Formula, Symmetry, Case, experiment, Theory, Remark, Result
TiTaGaC, P-3m1, -3% biaxial strain in the (0001) plane, -, MACE-MPA-0 (machine-learned potential), -, E_strained − E_unstrained 28.60 meV/atom; average in-plane stress (σxx + σyy)/2 (tensile > 0) -11.29 GPa
tetragonal AgBaSeF, P4/nmm, +3% uniaxial deformation along [100], -, M06-SX, -, theoretical energy gap 2.30 eV
monoclinic Pt2RbKCs2C4, Cm, (010)-plane biaxial strain: -1%, -, PBEsol, -, E_strained − E_unstrained 2.948 meV/atom; average in-plane stress (σxx + σyy)/2 (tensile > 0) -1.813 GPa
tetragonal In2ScLuN4, I4/mmm, at 8 gigapascals, -, r2SCAN, -, theoretical Eg^dir 0.943 eV
rhombohedral CdMgO2, R3m, -, -, LDA, doubtful, mh* (harmonic average over directions) 0.602 m_0
triclinic BiTlLi2I4Br2, P1, -, -, HSE06, -, theoretical Eg^dir 3.196 eV
HfO2, Pca21, -2% biaxial strain in the (001) plane, "unstrained HfO2 (monoclinic, P21/c): smallest direct gap = 5.61 eV (powder, 300 K, diffuse reflectance)", r2SCAN, -, theoretical Eg^dir 5.046 eV
orthorhombic Pb3Ge3Si2, Pmm2, -, -, PBEsol, -, density of states within about 0.2 eV of the Fermi energy 0.156 states/eV per atom; Hill shear modulus 20.25 GPa; VRH-averaged elastic modulus E 53.39 GPa; Poisson's ratio (Voigt–Reuss–Hill average) 0.318; longitudinal acoustic velocity (polycrystalline average) 3.399 km s⁻¹; shear sound speed (polycrystalline) 1.754 km s⁻¹
orthorhombic Ga5P4Sb, Imm2, -, -, GFN1-xTB (tight binding), -, Hill shear modulus 34.98 GPa; VRH-averaged elastic modulus E 89.21 GPa; Poisson's ratio (Voigt–Reuss–Hill average) 0.275; estimated Vickers hardness (empirical correlation) 5.282 GPa; longitudinal acoustic velocity (polycrystalline average) 5.193 km s⁻¹; shear sound speed (polycrystalline) 2.892 km s⁻¹
hexagonal ZnTi2N, P63/mmc, -, -, r2SCAN, -, min. optical phonon freq. at Γ (imag. as negative) 85.44 cm⁻¹
rhombohedral Sn6Si3Ge, R3m, -, -, N12, without LO-TO splitting, highest-frequency Γ mode without LO–TO splitting 357 cm⁻¹
rhombohedral Mo2Si3C5, R3m, "(0001)-plane biaxial strain: +2%, cell clamped out of plane", -, r2SCAN, -, average nearest-neighbor distance 1.948 Å; shortest C nearest-neighbour distance 1.912 Å; longest C bond length in the first coordination shell 2.133 Å
tetragonal AlAgHg2Te4, I-42m, -, -, r2SCAN, -, electron band mass 0.05 m_0
Rb4ZnSb2, R-3m, -, -, PBEsol, doubtful, mh* (harmonic average over directions) 1.680 m_0
Al5P2As2Sb, I-4m2, -, -, SOGGA, doubtful, electron band mass 0.41 m_0
rhombohedral RhLiSe2, R3m, -, -, LDA, doubtful: it includes the strain energy of another functional's geometry, E_f -0.70 eV atom⁻¹
tetragonal FeEuGe3, I4mm, -, -, N12, -, total magnetic moment per atom 1.32 μ_B/atom
HfSiCSn, R3m, -, -, r2SCAN, -, theoretical energy gap 0.00 eV
2H-WS2, P63/mmc, +3.38% shear strain between [11-20] and [0001], "unstrained WS2 (P63/mmc): highest zone-centre phonon = 438.3 cm⁻¹ (powder, 300 K, infrared reflectance)", r²SCAN+D3(BJ), without LO-TO splitting, highest-frequency Γ mode without LO–TO splitting 445 cm⁻¹
zinc-blende ZnS, -, [110]–[001] shear strain: +2.25%, "unstrained ZnS (F-43m): highest zone-centre phonon = 278 cm⁻¹ (at 16 K, by Raman scattering)", r2SCAN, without LO-TO splitting, highest-frequency Γ mode without LO–TO splitting 276 cm⁻¹
tetragonal ZnAgNi2, P4/mmm, -, -, PBEsol, -, bulk modulus B0 166 GPa
trigonal RhAgRb2H6, P-3m1, (0001)-plane biaxial strain: -3%, -, HSE06, -, theoretical energy gap 3.42 eV
hexagonal LuSeF, P-6m2, -, -, r²SCAN+D3(BJ), -, E_f -3.09 eV atom⁻¹
NiIr2, P-3m1, -, -, RPA@r²SCAN, doubtful: it includes the strain energy of another functional's geometry, E_f 0.05 eV atom⁻¹
trigonal silver indium disulfide, P3m1, -, AgInS2 (R-3m): volume = 19.76 Å³/atom (diffraction), r2SCAN, -, atomic volume 24.9 Å^3/atom
tetragonal GaCs2Cl5, I4mm, -, -, DD-RSH-CAM, -, theoretical energy gap 7.39 eV
trigonal Si5Ge, P3m1, -, -, GFN1-xTB (tight binding), without LO-TO splitting, highest-frequency Γ mode without LO–TO splitting 442 cm⁻¹
monoclinic barium triselenide, C2/m, -, -, PET-OMat-S+D3(BJ) (machine-learned potential), without LO-TO splitting, highest-frequency Γ mode without LO–TO splitting 174 cm⁻¹
tetragonal AlAgGeS4, I-4, -, -, r2SCAN, -, min. optical phonon freq. at Γ (imag. as negative) 60.31 cm⁻¹
cubic OsSrRb2O6, Fm-3m, -, -, MACE-MPA-0 (machine-learned potential), -, longitudinal acoustic velocity (polycrystalline average) 4.387 km s⁻¹; shear sound speed (polycrystalline) 2.347 km s⁻¹; θD from elastic constants 304.9 K
cubic Sn2Sc6C, Fm-3m, -, -, r2SCAN, -, Poisson's ratio (Voigt–Reuss–Hill average) 0.254; longitudinal acoustic velocity (polycrystalline average) 5.587 km s⁻¹; shear sound speed (polycrystalline) 3.209 km s⁻¹; θD from elastic constants 386.6 K
trigonal TiP2O6F2, P-3m1, "(0001)-plane biaxial strain: +1.5%, cell clamped out of plane", -, rVV10, -, E_strained − E_unstrained 4.692 meV/atom; average in-plane stress (σxx + σyy)/2 (tensile > 0) 3.744 GPa